First-principles data

Formula  Symmetry  System  Functional  Remark  Result  experiment
trigonal yttrium scandium indium nitride Y<sub>3</sub>Sc<sub>2</sub>InN<sub>6</sub>  P3m1, #156  -  DFT-PBEsol  -  average electron effective mass 0.33 mₑ  -
WSSe  -  2D slab, strained +1.6% along both in-plane axes  LAK  doubtful  ionization potential 5.13 eV  -
Ag2PbGeTe4  Ama2  -1.6% biaxial strain in the (001) plane  DFT-r2SCAN  -  orientationally averaged effective hole mass (harmonic average) 0.236 mₑ; energy difference ΔE with respect to the unstrained lattice 2.608 meV/atom; average in-plane stress (σ<sub>xx</sub> + σ<sub>yy</sub>)/2 (tensile > 0) -0.787 GPa  -
Cu2InAlSe4  P-3m1  -  DFT-PBE  -  calculated minimum direct band gap 0.639 eV  -
monoclinic MoW<sub>2</sub>S<sub>3</sub>Se<sub>3</sub>  Cm, #8  +1.6% biaxial strain parallel to (001)  optB88-vdW  -  atomic volume 20.3 Å³ per atom  -
orthorhombic AuCuIn<sub>8</sub> intermetallic  C222, #21  -  DFT-PBE  -  a-axis length 6.463 Å; lattice parameter b 11.92 Å; unit cell dimension c 6.471 Å; crystal density 7.856 g/cc; mean nearest-neighbour (NN) spacing 2.795 Å  -
hexagonal molybdenum bromide MoBr<sub>3</sub>  P6<sub>3</sub>/mcm, #193  -0.8% biaxial strain parallel to (10-10)  PBE+D3(BJ)  -  atomic volume 27.7 Å³ per atom  unstrained MoBr3 (Pmmn): volume 28.70 Å³/atom (298 K, diffraction)
trigonal Ge<sub>2</sub>Y<sub>2</sub>Te<sub>5</sub>  P-3m1, #164  (0001) biaxial strain, ε<sub>∥</sub> = +3%, ε<sub>⊥</sub> = 0  DFT-PBE  -  calculated bandgap energy 0.74 eV  -
Sn2Si3CGe4  Imm2  -  PET-OMAD-S (machine-learned potential)  -  bulk modulus K 78 GPa  -
orthorhombic vanadium silicide VSi  Amm2, #38  [001] axis strained uniaxially by -1%  DFT-PBE  -  N(E) within ~0.2 eV of E<sub>F</sub> 0.561 states/eV per atom; average Fermi velocity 4.347 10⁵ m/s  -
Pb2SnS3  P-3m1  -  PET-OMat-S (machine-learned potential)  -  bulk modulus K 54 GPa  -
Al1 Li1 O6 Zr2  Pmm2  -  DFT-PBE  -  E<sub>f</sub> -2.79 eV per atom  -
MgZn3S4  P3m1  +1.5% biaxial strain in the (0001) plane  PET-OMat-S (machine-learned potential)  -  atomic volume 21.3 Å³ per atom  -
rhombohedral Pb<sub>4</sub>SeTe<sub>3</sub>  R-3m, #166  -  DFT (LDA)  -  E<sub>f</sub> -0.40 eV per atom  -
W3MoTe8  Pmm2  -  rev-vdW-DF2  doubtful  average electron effective mass 0.45 mₑ  -
tetragonal TeMoO<sub>6</sub>  I4/m, #87  -  DFT-PBE  -  maximum zone-centre vibrational frequency of the computational cell 923.0 cm⁻¹  -
trigonal Pb<sub>3</sub>Cd<sub>3</sub>S<sub>5</sub>Se  P3m1, #156  -  DFT-r2SCAN  -  atomic volume 30.2 Å³ per atom  -
monoclinic titanium platinum iridium silicide TiPtIr<sub>2</sub>Si<sub>4</sub>  Pm, #6  -  DFT-r2SCAN  -  N(E) within ~0.2 eV of E<sub>F</sub> 0.395 states/eV per atom  -
orthorhombic yttrium rhenium iron silicide YReFe<sub>2</sub>Si<sub>2</sub>  Cmmm, #65  -  optB88-vdW  -  N(E) within ~0.2 eV of E<sub>F</sub> 0.882 states/eV per atom; spin polarization near the Fermi level -28.22 %; largest single-site spin moment (m<sub>max</sub>) 1.501 μB  -
tetragonal calcium lead hafnium oxide CaPbHf<sub>2</sub>O<sub>6</sub>  P4/mmm, #123  -  DFT (LDA)  -  calculated bandgap energy 3.07 eV  -
rhombohedral scandium aluminum nitride ScAlN<sub>2</sub>  R-3m, #166  -  AM05  doubtful: it includes the strain energy of another functional's geometry  E<sub>f</sub> -1.54 eV per atom  -
tetragonal manganese cadmium gallium carbide Mn<sub>6</sub>CdGaC<sub>2</sub>  P4/mmm, #123  -  SevenNet-0 (machine-learned potential)  -  atomic volume 11.8 Å³ per atom  -
orthorhombic MnNi<sub>3</sub> intermetallic  Pmmm, #47  -  DFT-PBE  -  mean nearest-neighbour (NN) spacing 2.489 Å; a-axis length 2.585 Å; lattice parameter b 3.490 Å; unit cell dimension c 5.086 Å; average Ni-site bond length (8 nearest neighbors) 2.504 Å  -
tetragonal NbNO  I4<sub>1</sub>md, #109  -  DFT-PBE  -  minimum optical phonon frequency ω<sub>min</sub> at the Γ point (imaginary modes negative) 72.39 cm⁻¹; relative permittivity ε<sub>r</sub> (electronic contribution, averaged over directions) 8.815; isotropically averaged refractive index n(λ → ∞) 2.969  -
orthorhombic mercury zinc oxide HgZnO<sub>2</sub>  Cmmm, #65  [100] axis strained uniaxially by +1.2%  MACE-MPA-0 (machine-learned potential)  -  atomic volume 16.1 Å³ per atom  -
orthorhombic tungsten hafnium oxide WHfO<sub>4</sub>  Cmmm, #65  -1.2% biaxial strain parallel to (001)  DFT-PBE  -  atomic volume 12.1 Å³ per atom  -
zirconium titanium selenide ZrTiSe<sub>4</sub>  -  2D slab, strained +1% along both in-plane axes  DFT-PBEsol  -  energy difference ΔE with respect to the unstrained lattice 1.454 meV/atom; mean normal membrane stress (tension positive) 0.822 N/m  -
orthorhombic AlB<sub>5</sub>As<sub>6</sub>  Amm2, #38  external pressure of 1 GPa  PBE+D3(BJ)  -  atomic volume 17.9 Å³ per atom  -
cubic Ta<sub>2</sub>MoOs intermetallic  Fm-3m, #225  -  DFT (LDA)  -  calculated bandgap energy 0.00 eV  -
Ta4AlC3  P63/mmc  +1.2% biaxial strain in the (0001) plane  DFT-r2SCAN  -  N(E) within ~0.4 eV of E<sub>F</sub> 0.294 states/eV per atom; energy difference ΔE with respect to the unstrained lattice 5.683 meV/atom; average in-plane stress (σ<sub>xx</sub> + σ<sub>yy</sub>)/2 (tensile > 0) 6.029 GPa  -
2H-CuGaO2  P63/mmc  -  HSEsol  -  calculated minimum direct band gap 3.461 eV  CuGaO2 (Pna21): optical gap 1.47 eV (at an unstated temperature, by diffuse reflectance, on a powder)
In5P4As  I-4m2  +0.75% biaxial strain in the (001) plane  DFT-PBE  -  atomic volume 27.2 Å³ per atom  -